Simulation summary

According to HSE06, BiCs4Dy2PrS7Se (space group Cm) (remark: 4f levels left out) has a theoretical electronic band gap of 2.83 eV.

According to HSE06, As8Be2Ga3InSn2 (space group P-4) has a theoretical electronic band gap of 1.19 eV.

According to r2SCAN0, Ba2O4Si (space group P213) has a theoretical electronic band gap of 6.52 eV.

At the HSE06 level, Bi2RuTe4 (space group R-3m) (remark: without spin-orbit coupling) shows a theoretical electronic band gap of 0.68 eV.

In experiments on NbOI2 (C2), the optical gap is 1.74 eV (nanostructure, 100 nm, optical absorption). According to G0W0 with spin-orbit coupling, NbOI2 (space group C2) has a theoretical electronic band gap of 1.83 eV.

According to r2SCAN, IrLa3 (space group Pnma) has a theoretical electronic band gap of 0.00 eV.

According to HSE06, Cd2Mg6S7Se (space group P-4m2) has a theoretical electronic band gap of 2.82 eV.

According to PBE0, Sr2Br3F13 (space group P-1) has a theoretical electronic band gap of 6.00 eV.